DFT results

Formula	Space group	Case	experiment	Theory	Remark	Result
triclinic Sr3CuZr4(AsO4)8	P1	-	-	GGA-PBEsol	-	volume per atom 15 A^3/atom
trigonal In2Ga4O9	P-3c1	(0001) face	-	r²SCAN	-	E_surf 1.2 J/m^2
YAgSnSb	P4/nmm	(111) surface	-	r²SCAN	-	vacuum work function 4.1 eV
Ag4Cu8AuP3S16	P1	-	-	r²SCAN	-	crystal density 4.81 g/cc; energy above the convex hull of competing phases 57 meV/atom; cohesive energy of the solid 3.47 eV per atom
hexagonal Al3BC3	P6_3/mmc	-	-	r²SCAN	-	total magnetic moment per atom 0.0 Bohr magnetons per atom
monoclinic Zr2CoGe2	C2/m	-	-	r²SCAN	-	elastic shear modulus 89 GPa; Young modulus 222 GPa
orthorhombic ordered Cu2Te0.5Se2.5	Pmmn	-	-	r²SCAN	-	total magnetic moment per atom 0.0 Bohr magnetons per atom
ZnSiBi2	I-42d	(102) surface	-	r²SCAN	-	E_surf 0.5 J/m^2
monoclinic LiSmO2	P2_1/c	-	-	r²SCAN	4f levels left out	computed band gap Eg 4.2 eV
K2Ta4O11	R-3c	-	-	HSE	-	computed band gap Eg 4.9 eV
irarsite (IrAsS)	P2_13	-	IrAsS (pyrite type, Pa-3): density = 10.23 g/cm³ (298 K, X-ray density)	r²SCAN	-	crystal density 10.13 g/cc; energy above the convex hull of competing phases 6 meV/atom; cohesive energy of the solid 5.00 eV per atom
trigonal LaGeSbO6	P312	-	-	HSE	-	computed smallest direct gap 5.80 eV; crystal density 6.00 g/cc; energy above the convex hull of competing phases -42 meV/atom
orthorhombic BaCu3O4	Cmmm	(121) face	-	r²SCAN	-	E_surf 0.8 J/m^2
tetragonal La2ZnO4	P4_2/ncm	-	-	r²SCAN	-	volume per atom 14 A^3/atom
hexagonal Al3BC	P6_3/mmc	-	-	r²SCAN	-	bulk modulus K 153 GPa
orthorhombic MgNiIn	Fddd	(013) face, nonmagnetic calculation	-	GGA-PBEsol	-	vacuum work function 3.9 eV
B2 ZrZn	-	-	volume = 18.56 Å³/atom (diffraction)	r²SCAN	-	volume per atom 18 A^3/atom
triclinic Ba3Si2B6O16	P-1	-	-	HSE	-	computed band gap Eg 7.5 eV
beta-silicon nitride	P6_3/m	N self-interstitial (N_i)	-	r²SCAN	-	binding energy of an extra nitrogen atom to the host lattice -4.98 eV; effective volume of one added nitrogen atom 11.4 Å3; difference in total cell magnetic moment (with minus without one interstitial N atom) 1 Bohr magnetons
rhombohedral Bi2SiSe4	R-3m	-	-	rev-vdW-DF2	-	volume per atom 27 A^3/atom
Y2Ti3O9	Pnma	-	-	r²SCAN	-	separation between the STH level and the top of the valence band 1.63 eV; STH binding energy 0.67 eV; O-site self-trapped hole (STH) level above the valence band edge 1.63 eV
monoclinic ordered Ag2MgIn0.125Ga0.875F7	C2/m	-	-	HSE	-	computed Eg (with SOC) 3.67 eV
orthorhombic bismuthyl nitrate (BiO(NO3))	Pcca	-	-	HSE	-	computed band gap Eg 4.1 eV
cubic Ti6Fe7Al16	Fm-3m	-	-	r²SCAN	-	elastic shear modulus 84 GPa; Young modulus 205 GPa